Calculated properties

MgCdS2 in P3m1 was studied in DFT (r2SCAN), where its cell volume per atom equals 24.0 Å³/atom. Rh1 Ta1 in Pmma, orthorhombic was studied in PET-OMAD-S (machine-learned potential), where its elastic-constant Debye temperature T$_D$ equals 301.1 K. Within r2SCAN-L, Al1 Pd3 in Pm$\bar{3}$m, cubic is found to have an electronic density of states near the Fermi level (within about 0.2 eV) of 0.782 states/eV per atom and an average band velocity magnitude at E$_F$ of 3.525 10⁵ m/s. MgCo2Cd in P4/mmm was studied in DFT-PBEsol (remark: not the ground state), where its electronic density of states near the Fermi level (within about 0.2 eV) equals 1.523 states/eV per atom, its average band velocity magnitude at E$_F$ equals 1.893 10⁵ m/s, its spin polarization around the Fermi energy equals -80.36 %, its shear modulus (VRH average) equals 40.72 GPa, its aggregate Young's modulus Y (VRH) equals 109.3 GPa and its elastic tensor component C$_{11}$ equals 145.6 GPa. Within PET-MAD-S 1.6 (machine-learned potential), ordered Zr$_{1.5}$Ti$_{0.5}$CGe in P3m1, trigonal is found to have a shear modulus (VRH average) of 98.17 GPa, an aggregate Young's modulus Y (VRH) of 241.5 GPa, an elastic tensor component C$_{11}$ of 248.7 GPa, an elastic tensor component C$_{12}$ of 71.25 GPa, an elastic tensor component C$_{13}$ of 109.2 GPa and an elastic tensor component C$_{33}$ of 274.9 GPa. Within DFT (r2SCAN), Co1 Ge2 Ni1 Si2 in R3m, rhombohedral (at 5 GPa) is found to have a cell volume per atom of 13.3 Å³/atom. C$_4$H$_5$N$_2$O$_3$P in P2$_1$/c, monoclinic (at 3 GPa) was studied in PET-MAD-S 1.6+D3(BJ) (machine-learned potential), where its cell volume per atom equals 8.8 Å³/atom. When C4H5N2O3P (P21/c) at ambient pressure is measured, the volume is 10.90 Å³/atom (293 K, diffraction). As1 In1 Te1 Zn1 in R3m, rhombohedral was studied in DFT-PBEsol, where its E$_{form}$ equals -0.29 eV atom⁻¹. Within DFT (r2SCAN), Au2 In4 Sn1 in I4mm, tetragonal (-1.2% uniaxial strain along [001]) is found to have a mean ε$_{trans}$ of 0.504 %. C$_{22}$H$_{18}$O$_2$ in P$\bar{1}$, triclinic (at 0.5 GPa) was studied in PBEsol+D3(BJ), where its computed bandgap energy equals 2.00 eV. Within HSE06+D3, Si2HCl5 in P21/c is found to have a cell volume per atom of 28.6 Å³/atom. Within hybrid DFT (HSE06), K2 Pd1 S2 in Cmc2$_1$, orthorhombic is found to have a computed lowest direct bandgap of 2.804 eV.